platinum (Pt), +3% biaxial strain parallel to (001); DFT-PBE; density of states within about 0.2 eV of the Fermi level 1.842 states/eV per atom; mean Fermi velocity 4.025 10⁵ m/s; Drude plasma energy (mean over directions) 8.454 eV; Drude plasma energy (in the basal plane) 8.424 eV; Drude plasma energy (along c) 8.512 eV; resistivity times mean free path, ρλ (mean over directions) 3.741 10⁻¹⁶ Ω m² [experimental value: unstrained Pt (Fm-3m): plasma energy = 5.1 eV; unstrained Pt (fcc, Fm-3m): plasma energy = 5.15 eV (optical)]
Cd2ZnS3 in P3m1; HSE06@PBE; calculated band gap 2.22 eV
KH in Fm-3m; DFT-PBE; elastic constant C44 10.32 GPa; Poisson's ratio (Hill average) 0.194; longitudinal speed of sound in a polycrystal 4.397 km/s; transverse speed of sound in a polycrystal 2.710 km/s; elastic Debye temperature 312.6 K
2H-silicon carbide, under an applied pressure of 10 GPa; DFT-PBEsol; volume 9.9 Å³ per atom [experimental value: SiC (P63mc) at ambient pressure: volume = 10.34 Å³/atom (diffraction)]